{"compound": "NbV₄Co₅", "space_group": "P4/mmm, tetragonal", "method": "PET-OMat-S (machine-learned potential)", "Hill-averaged shear modulus GH [GPa]": 64.29, "Young's modulus (Voigt–Reuss–Hill average) [GPa]": 174.6, "C11 [GPa]": 311.3, "C12 [GPa]": 115.9, "C13 [GPa]": 175.2, "C33 [GPa]": 296.0}
{"compound": "ScRh₄Ga₃", "space_group": "R3̄m, rhombohedral", "method": "GGA-PBEsol", "C33 [GPa]": 336.3, "C44 [GPa]": 73.05, "VRH Poisson's ratio": 0.322, "longitudinal acoustic velocity (polycrystalline average) [km/s]": 5.549, "speed of sound (shear waves, polycrystal) [km/s]": 2.843, "Debye temperature (elastic) [K]": 393.7}
{"compound": "IrSn₂", "space_group": "Fm3̄m, cubic", "system": "biaxially strained by +0.8% in the (001) plane", "method": "LAK", "N(E) within ~0.2 eV of EF [states/eV per atom]": 0.382, "Fermi velocity averaged over the Fermi surface [10⁵ m/s]": 8.354}
{"compound": "Mg₄Zn₃O₇", "space_group": "R3̄m, rhombohedral", "system": "biaxially strained by -1% in the (0001) plane", "method": "rigid-ion Morse (force field)", "average volume per atom [Å^3/atom]": 9}
{"compound": "Mg₂CdBN₃", "space_group": "P6₃/mmc, hexagonal", "method": "AM05", "average volume per atom [Å^3/atom]": 14}
{"compound": "CaHgPH", "space_group": "R3̄m, rhombohedral", "method": "GGA-PBEsol", "me* [m0]": 0.06}
{"compound": "Cs₂PdF₆", "space_group": "Fm3̄m, cubic", "method": "GGA-PBEsol", "ρ_calc [g/cm³]": 4.520, "average nearest-neighbor distance [angstrom]": 2.200, "lattice parameter along the a axis [angstrom]": 8.940, "⟨dNN⟩ (Pd site, 6-fold coordination) [angstrom]": 1.921, "experiment": "a = 9.01 Å (cubic)"}
{"compound": "Ca₂MnBiO₆", "space_group": "C2/m, monoclinic", "system": "-2.4% [010] uniaxial strain", "method": "v2-sregTM", "N(E) within ~0.2 eV of EF [states/eV per atom]": 0.215, "spin polarisation near the Fermi level [%]": 15.10, "largest on-site spin moment [Bohr magnetons]": 2.717}
{"compound": "SrIn₂S₄", "space_group": "I422, tetragonal", "method": "HSE", "bulk modulus B0 [GPa]": 31}
{"compound": "NiAuAgIn2", "space_group": "P3m1", "system": "-1% uniaxial strain along [11-20]", "method": "r²SCAN", "average volume per atom [Å^3/atom]": 19}
{"compound": "Zr₄Te₃SeH₄I₄", "space_group": "R3m, rhombohedral", "method": "HSE", "theoretical electronic band gap [eV]": 1.9}
{"compound": "Pt₅Al₆", "space_group": "Immm, orthorhombic", "method": "GGA-PBEsol", "average volume per atom [Å^3/atom]": 15}
{"compound": "γ′-NbCo₃", "system": "+0.8% [001] uniaxial strain", "method": "PET-MAD-S 1.6 (machine-learned potential)", "E_strained − E_unstrained [meV per atom]": 0.631, "applied uniaxial stress (σ > 0 for tension) [GPa]": 2.202}
{"compound": "CSe₂", "space_group": "P4₂/mnm, tetragonal", "method": "HISS", "theoretical electronic band gap [eV]": 3.5}
{"compound": "Mo3Co2NiSi3", "space_group": "P3m1", "system": "-1% uniaxial strain along [1-100]", "method": "r²SCAN", "mean lateral strain ε_lat [%]": 0.419}
{"compound": "Zn2RhAl3", "space_group": "R-3m", "system": "at 10 GPa", "method": "r²SCAN", "average volume per atom [Å^3/atom]": 14}
{"compound": "CaCd₂AsSb", "space_group": "P3m1, trigonal", "method": "PET-OMat-S (machine-learned potential)", "formation energy [eV atom⁻¹]": -0.5}
{"compound": "Ta₅Rh", "space_group": "Cmmm, orthorhombic", "method": "GGA-PBEsol", "Debye temperature (elastic) [K]": 284.9}
{"compound": "MnNi₈Cu₂", "space_group": "C2/m, monoclinic", "method": "r²SCAN", "magnetic moment per atom [μ_B/atom]": 0.8}
{"compound": "GaIn₃N₃As", "space_group": "P3m1, trigonal", "method": "SevenNet-l3i5 (machine-learned potential)", "formation energy [eV atom⁻¹]": 0.1}
{"compound": "ordered Sr₀.₂₅Ba₀.₇₅Au", "space_group": "P3m1, trigonal", "system": "at the lattice parameters of SrCa₃Au₄", "method": "GGA-PBEsol", "bulk modulus B0 [GPa]": 27}
{"compound": "FeB-type MnB", "space_group": "Pnma, orthorhombic", "system": "+1.5% (010) biaxial strain, out-of-plane dimension fixed", "method": "LDA", "magnetic moment per atom [μ_B/atom]": 0.9, "experiment": "MnB (Pnma): net moment 0.92 μB/atom (at 10 K, by vibrating-sample magnetometry, on a single crystal)"}
{"compound": "Mn2PbAl", "space_group": "P4/mmm", "method": "GGA-PBEsol", "remark": "doubtful: the cells may differ in a second way, such as a distortion that only some of them made, so their differences needn't come from the stated change", "largest on-site spin moment [Bohr magnetons]": 2.973}
{"compound": "orthorhombic TiPd martensite", "system": "-1% [001] uniaxial strain", "method": "MACE-MPA-0 (machine-learned potential)", "average volume per atom [Å^3/atom]": 16, "experiment": "unstrained TiPd (Pm-3m): volume 16.08 Å³/atom (diffraction)"}